Hg2SeTe (C2/m)
functional: GGA-PBEsol
volume: 25.3 Å³/atom

CuInI4 (R-3m), (0001)-plane biaxial strain: +3%
functional: PBE+D3(BJ)
remark: doubtful
density of states within about 0.4 eV of the Fermi level: 0.825 states/eV per atom

W3Re (P4/mmm)
functional: r²SCAN
calculated band gap: 0.00 eV
observed: W3Re (A15, Pm-3n): band gap = 0 eV (a metal, no gap)

HfVO4 (P-4m2)
functional: r²SCAN
largest spin moment on one atom: 1.094 μB

TaNbRu2 (P4mm), (110) plane strained biaxially by +4.5%, remaining dimensions unchanged
functional: r²SCAN
mean distance to the nearest neighbour: 2.717 Å
shortest distance from Ru to its first shell of neighbours: 2.622 Å
longest distance from Ru to its first shell of neighbours: 3.344 Å

InGaPAs (P-4m2)
functional: PET-MAD-S 1.6 (machine-learned potential)
formation energy: -0.40 eV/atom

SrCaVO4 (I4mm)
functional: GGA-PBEsol
magnetic moment: 0.12 μB/atom

PdTaNbS6 (Cm)
functional: PBE+D3(BJ)
shortest distance from Ta to its first shell of neighbours: 2.472 Å
longest distance from Ta to its first shell of neighbours: 2.589 Å

In (Im-3m)
functional: PET-MAD-S 1.6 (machine-learned potential)
elastic constant C11: 28.28 GPa
elastic constant C12: 37.74 GPa
elastic constant C44: 3.83 GPa

Ag5CuSn2 (Pm), uniaxial strain ε = -2% along [010]
functional: GGA-PBE
density of states within about 0.4 eV of the Fermi level: 0.259 states/eV per atom

K2WCl6 (Fm-3m)
functional: SevenNet-l3i5 (machine-learned potential)
formation energy: -1.41 eV/atom
observed: formation enthalpy = -1380 kJ/mol (single crystal, 298 K)

KInTe2 (I4/mcm), (110)-plane biaxial strain: +1.5%
functional: HSE06@PBE
calculated band gap: 1.67 eV

wurtzite GaP (P63mc), +1.6% biaxial strain in the (10-10) plane, other dimensions held
functional: GLLB-SC
electron effective mass: 0.19 m_e
observed: GaP (F-43m): electron mass = 0.25 m_e (n-type, cyclotron mass, B along [100], pulsed-field cyclotron resonance)

Ni4SiGe3 (Pmn2_1), +3% [001] uniaxial strain, lateral dimensions fixed
functional: GGA-PBEsol
remark: doubtful
energy relative to the unstrained cell: 6.739 meV/atom

SrAgSBr (P4/nmm)
functional: BLYP
electron effective mass: 0.34 m_e

InPb4Te5 (I4/mmm), uniaxial strain ε = -2% along [100]
functional: GGA-PBE
calculated band gap: 0.00 eV

NiCuAl4 (P4/mmm)
functional: GGA-PBE
density of states within about 0.2 eV of the Fermi level: 0.366 states/eV per atom

Sr3P4 (Fdd2)
functional: r²SCAN
formation energy: -1.14 eV/atom

Ga2GeSiO7 (Cm)
functional: r²SCAN
mean distance from the Ga site to its 6 nearest neighbours: 2.089 Å

BaSbCl (Cc)
functional: GGA-PBE
volume: 38.1 Å³/atom

Ta6AlSiC4 (P-6m2)
functional: PW91
remark: doubtful: it includes the strain energy of another functional's geometry
formation energy: -0.60 eV/atom

HfZrNbN3 (Imm2)
functional: GGA-PBEsol
density of states within about 0.2 eV of the Fermi level: 0.324 states/eV per atom

alpha-Sn
functional: GGA-PBE
volume: 36.8 Å³/atom
observed: volume = 34.19 Å³/atom (diffraction)

BaSrTi2O6 (P4mm)
functional: GGA-PBEsol
formation energy: -3.25 eV/atom

Si3Ge5 (Pm), (010)-plane biaxial strain: +2%
functional: Tersoff (force field)
energy relative to the unstrained cell: 9.508 meV/atom
mean in-plane stress, positive in tension: 3.417 GPa

Ga2PAs (Pmn2_1), (001)-plane biaxial strain: -2%
functional: r²SCAN
volume: 20.9 Å³/atom

CdHgZn2S4 (P1), P1 ordered phase, 54% dissimilar pairs
functional: GGA-PBEsol
formation energy: -0.59 eV/atom

SnBiF (P-6m2)
functional: GGA-PBEsol
formation energy: -0.78 eV/atom

Cs2CuF6 (Fm-3m)
functional: GGA-PBEsol
magnetic moment: 0.11 μB/atom

CoPtNi2 (R-3m)
functional: DFT-LDA
remark: doubtful: it includes the strain energy of another functional's geometry
formation energy: 0.05 eV/atom

SnWO5 (Pmc2_1), uniaxial strain ε = -2% along [001]
functional: GGA-PBEsol
remark: without LO-TO splitting
highest zone-center phonon: 1018 cm-1

Hf8O13 (R-3), -1.6% biaxial strain in the (10-10) plane
functional: GGA-PBEsol
remark: doubtful
hole mass (harmonic mean over directions): 0.597 m_e